Calculations on Ta2O5 (010) [Cmmm] (19.5 Å thick) with HSE06@PBE yield a theoretical Eg (direct) of 3.877 eV. When bulk Ta2O5 (Amm2) is measured, the band gap is 4.0 eV (powder, diffuse reflectance).